- MgZnO2 (P3m1), -1% biaxial strain in the (0001) plane: HSE06@PBE theoretical band-gap energy 3.48 eV [expt.: Mg0.5Zn0.5O (alloy): band gap = 4.5 eV (film)]
- NbFeSb (F-43m): hybrid DFT (HSE06) theoretical band-gap energy 1.22 eV [expt.: band gap = 0.41 eV (room-temperature FTIR reflectance)]
- NbH (I4/mmm), +1.5% biaxial strain in the (001) plane, other dimensions held: rSCAN theoretical band-gap energy 0.00 eV
- Ca6SnPbO2 (Fm-3m): PBE0 theoretical band-gap energy 1.02 eV
- Mn2PCl (P3m1), spins ferromagnetic: DFT-PBE theoretical band-gap energy 0.00 eV
- Ge2TeSe, atomically thin sheet, +1% uniaxial strain along a shortest lattice vector: DFT (LDA) theoretical band-gap energy 0.84 eV
- Hf3Zr2O10 (I4/mmm), +1.5% biaxial strain in the (001) plane: DFT (r2SCAN) theoretical band-gap energy 3.80 eV
- BeZn3Te4 (P3m1), +5.4% shear strain between [1-100] and [0001]: hybrid DFT (HSE06) theoretical band-gap energy 2.49 eV
- SnPb7 (Pmm2): DFT-PBEsol theoretical band-gap energy 0.00 eV
- SnPt2Se6, atomically thin sheet: hybrid DFT (HSE06) theoretical band-gap energy 1.77 eV
- Cd2ZnTe3 (P3m1): GW (G0W0@PBE) theoretical band-gap energy 1.19 eV
- LaBiAl2O6 (I-42m): DFT-PBE theoretical band-gap energy 2.55 eV
- TiNb3O8 (P2/m), on the lattice of TiV3O8: rVV10 theoretical band-gap energy 0.00 eV
- WMoSeSTe2 (P3m1), -0.8% uniaxial strain along [11-20]: hybrid DFT (HSE06) theoretical band-gap energy 0.97 eV
- wurtzite BP, +3% uniaxial strain along [11-20], other dimensions held: GW (G0W0@PBE) theoretical band-gap energy 1.40 eV [expt.: unstrained BP (zinc blende, F-43m): band gap = 2.0 eV]
- GeHfO4 (F-43m): PBE+U theoretical band-gap energy 4.46 eV
- Li2CuBi (Fm-3m), at 4 GPa: r2SCAN+D3(BJ) theoretical band-gap energy 0.00 eV
- GaAlN2 (P4/mmm): HSEsol theoretical band-gap energy 2.41 eV
- AlPb2NbO6 (Amm2), Amm2 order with 67% unlike pairs: DFT-PBE theoretical band-gap energy 2.15 eV
- Na2H2BiI (Pm): HSE06@PBE theoretical band-gap energy 0.96 eV
- HfSnS4 (P3m1): DFT (LDA) theoretical band-gap energy 0.87 eV
- Cu2AuAg (Pmm2), +0.5% biaxial strain in the (001) plane: DFT-PBE theoretical band-gap energy 0.00 eV
- calcite-type GaBO3 (R-3c), +1.5% biaxial strain in the (0001) plane: PBE0@PBE theoretical band-gap energy 6.03 eV
- Sc2GaN3 (I4/mmm), -1.2% uniaxial strain along [001]: DFT-PBEsol theoretical band-gap energy 0.30 eV
- HfVS4 (P-6m2): WC theoretical band-gap energy 0.00 eV
- RbMg4ScAs4 (P2/m), +3% biaxial strain in the (001) plane, other dimensions held: HSE03 theoretical band-gap energy 1.02 eV
- InSbSe3 (Cm), at 0.5 GPa: DFT-PBEsol theoretical band-gap energy 0.92 eV [expt.: InSbSe3 (Pnma) at ambient pressure: band gap = 0.92 eV (optical measurement)]
- La2RuAlO6 (P4/mmm): DFT (r2SCAN) theoretical band-gap energy 0.00 eV
- Ge2SbGaTe5 (P3m1), +0.5% biaxial strain in the (0001) plane: WC theoretical band-gap energy 0.00 eV
- Ti3MoAl8 (Amm2), -0.75% uniaxial strain along [100]: DFT (r2SCAN) theoretical band-gap energy 0.00 eV
- MgAl2O4 (R3m), -1.5% biaxial strain in the (0001) plane, other dimensions held: DFT-PBE theoretical band-gap energy 4.59 eV
- Heusler MnNi2Ge (Fm-3m), at 5 GPa: DFT-PBE theoretical band-gap energy 0.00 eV